Calculated properties

crystal & space group & system & functional & remark & calculated band gap E$_{g}$ [eV] & experiment \\
\hline
cuprostibite (Cu$_{2}$Sb) & - & (100) slab, 7.9 Å thick & vdW-DF2 & - & 0.00 & bulk Cu2Sb (P4/nmm): band gap = 0 eV (a metal, no gap) \\
RuPtAuCu & Pmm2 & - & r2SCAN meta-GGA & - & 0.00 & - \\
LaYTaNbO$_{8}$ & C2, no. 5 & - & DFT-LDA & - & 3.66 & - \\
H4NBr & P-43m & (110) surface, 8.4 Å film & PBE0@PBE & - & 5.60 & - \\
B20 CoGe & - & - & HSEsol & doubtful: the step to a band edge, which was taken from another method's bands, may not hold here & 0.00 & band gap = 0 eV (metallic, no gap) \\
Ga$_{2}$AlAs$_{2}$Sb (100) surface & I-4m2, no. 119 & 8.4 Å thick & HSE06 hybrid DFT & - & 1.49 & - \\
WMoS2Se2 & Cm & sheet, 3 layers & HSE03 & - & 1.36 & WMoS2Se2 (alloy, P63/mmc): optical gap = 1.74 eV (nanostructure, UV-Vis absorbance) \\
Zr2IrAuSn2 & R3m & - & HSE06 hybrid DFT & - & 1.56 & - \\
CsRbPtCl$_{6}$ & F-43m, no. 216 & - & GGA-PBEsol & - & 1.88 & - \\
MgSiP$_{2}$ (010) surface & Pna2$_{1}$, no. 33 & 12.1 Å thick & HSE06@PBE & - & 2.43 & bulk MgSiP2 (chalcopyrite, I-42d): band gap = 2.34 eV (UV-vis-NIR transmittance) \\
GeSb$_{2}$Te$_{4}$ & R3m, no. 160 & - & HSE06 hybrid DFT & - & 0.42 & - \\
Ga2TeSe & P63mc & sheet, 2 layers & HSE06@PBE & - & 1.59 & GaTe0.5Se0.5 (alloy, monoclinic, C2/m): band gap = 1.8 eV (nanostructure, photoluminescence) \\